Computed values

DFT-LDA run on intermetallic Ba₂Au₂Zn (Immm) (remark: doubtful: it relaxed to a cell whose proportions differ from the given one's by over 8%) finished: cell volume per atom = 27.2 Å³/atom
HISS+SOC run on intermetallic HfNiCuIn (F4̄3m) finished: calculated bandgap = 0.00 eV
vdW-DF3-opt1 run on strontium calcium tin oxide (SrCaSnO₄) (Pmc2₁) finished: alloy formation enthalpy from the Pbam parent compounds Ca₂SnO₄ and Sr₂SnO₄ = 8.770 meV per atom
SCAN+rVV10 run on Zr2RuHg (P4/mmm), on the lattice of Zr2RuZn finished: DOS near E_F (about ±0.2 eV) = 0.643 states/eV per atom, avg. Fermi velocity v_F = 3.825 10⁵ m/s
HSE06 hybrid DFT run on magnesium rhodium nickel carbide (MgRhNi₂C) (P4/mmm) (remark: doubtful: it includes the strain energy of another functional's geometry) finished: E_form = -0.26 eV/atom
DFT (PBEsol) run on Be₈Se₇O (P3m1) finished: reciprocal of the direction-averaged inverse hole effective mass = 0.451 mₑ, G_H = 56.38 GPa, Hill-averaged Young's modulus = 139.0 GPa, highest Γ-point phonon frequency of the simulation cell = 610.4 cm-1, alloy formation enthalpy from the P63mc parent compounds BeO and BeSe = 126.3 meV per atom, Poisson's ratio (Voigt–Reuss–Hill average) = 0.233
DFT (PBEsol) run on intermetallic Ba₂Au₃Pb (Pmm2) finished: cell volume per atom = 28.6 Å³/atom
HSE06 hybrid DFT run on potassium indium oxide (K₅InO₄) (P2/m) finished: calculated lowest direct bandgap = 0.896 eV
HSE06 hybrid DFT run on FeB-type manganese monoboride, +2% biaxial strain in the (100) plane (remark: doubtful: it relaxed to a cell whose proportions differ from the given one's by over 8%) finished: calculated bandgap = 0.00 eV; vs observed: unstrained MnB (Pnma): band gap 0 eV (a metal, no gap)
r2SCAN meta-GGA run on intermetallic MoRh₂Zn (P4/mmm) finished: E_form = -0.34 eV/atom
DFT (PBEsol) run on scandium gallium aluminum nitride (ScGa₂AlN₄) (P4̄2m), -2.4% biaxial strain in the (100) plane, other dimensions held finished: E_strained − E_unstrained = 17.97 meV per atom, ⟨σ_∥⟩ (tension positive) = -10.09 GPa
MVS run on rubidium silver gold sulfide (RbAg₂AuS₂) (C2/m), +1.6% biaxial strain in the (010) plane finished: calculated lowest direct bandgap = 2.517 eV
MACE-MPA-0 (machine-learned potential) run on intermetallic AgGaAl₅ (P4/mmm) finished: bulk modulus K = 71 GPa
PET-OMAD-S (machine-learned potential) run on B₇N₄P₃ (I4̄m2) finished: lowest optical-branch frequency at the BZ center (negative for an imaginary mode) = 188.9 cm-1, lattice thermal conductivity (κ_xx + κ_yy + κ_zz)/3 at room temperature = 117.4 W m-1 K-1, κ_L perpendicular to c at room temperature = 142.4 W m-1 K-1, isotropic average of the lattice thermal conductivity tensor at room temperature in the absence of isotopic disorder = 128.2 W m-1 K-1
HSE06 hybrid DFT run on titanium vanadium carbide (Ti₂VC₃) (Immm) finished: lowest optical-branch frequency at the BZ center (negative for an imaginary mode) = 231.9 cm-1
r2SCAN meta-GGA run on Ta2WB6 (R-3m) finished: DOS near E_F (about ±0.4 eV) = 0.340 states/eV per atom, highest Γ-point phonon frequency of the simulation cell = 862.4 cm-1
r2SCAN meta-GGA run on Cs₂Sb₂STe₃ (P1) (remark: without LO-TO splitting) finished: highest optical phonon frequency at Γ = 346 cm-1
DFT (PBEsol) run on Al₇N₂P₄As (R3m) finished: cell volume per atom = 17.7 Å³/atom
DFT (PBEsol) run on LiNbO3 (P4mm) finished: median of the energy distribution of optical transitions = 6.031 eV
DFT (PBEsol) run on Sn2Si3 (C2/m) finished: cell volume per atom = 25.1 Å³/atom
HISS+SOC run on η-AuSn₄ (Ccce), -0.8% biaxial strain in the (010) plane finished: cell volume per atom = 24.7 Å³/atom; vs observed: unstrained AuSn4 (Aea2): volume 24.84 Å³/atom (diffraction)
SevenNet-0 (machine-learned potential) run on calcium zinc sulfide (CaZn₃S₄) (Amm2) (remark: doubtful: the cell is unstable against strain in DFT) finished: G_H = 16.77 GPa, Hill-averaged Young's modulus = 46.04 GPa, Poisson's ratio (Voigt–Reuss–Hill average) = 0.373, polycrystalline longitudinal sound velocity = 4.989 km/s, isotropic aggregate V_S = 2.248 km/s, θ_D from elastic constants = 266.2 K
DFT (PBEsol) run on intermetallic YScW₁₀ (C2/m) finished: bulk modulus K = 239 GPa
HSE03+SOC run on Ge₃Si₃C₂ (Cm) finished: cell volume per atom = 15.5 Å³/atom
r2SCAN meta-GGA run on intermetallic Ti₄Co₇Ni (P2/m), at 5 GPa finished: maximum distance from Ti to its first-shell neighbors = 2.844 Å, volume change = -2.104 %
MACE-MPA-0 (machine-learned potential) run on Ga₂AlB₂P₅ (Cm), on the lattice of Ga2AlB2As5 finished: lowest optical-branch frequency at the BZ center (negative for an imaginary mode) = 93.35 cm-1
HSE12 run on molybdenum monocarbide (Cmcm) finished: DOS near E_F (about ±0.2 eV) = 0.352 states/eV per atom, avg. Fermi velocity v_F = 7.895 10⁵ m/s
r2SCAN meta-GGA run on Hf3VSi4 (Pmmm) finished: calculated bandgap = 0.00 eV
optB86b-vdW run on W₃VCN (Imm2), +3% biaxial strain in the (010) plane, other dimensions held finished: DOS near E_F (about ±0.2 eV) = 0.446 states/eV per atom
CHGNet 0.3.0+D3(BJ) (machine-learned potential) run on Cs₂KMoBrF₅ (I4mm), -1.5% biaxial strain in the (001) plane (remark: without LO-TO splitting) finished: highest optical phonon frequency at Γ = 529 cm-1
BLYP run on CoPtSi4 (P4/mmm) finished: cell volume per atom = 15.5 Å³/atom
HSE06+D3 run on NbS₂IBr (P1̄) (remark: without LO-TO splitting) finished: highest optical phonon frequency at Γ = 613 cm-1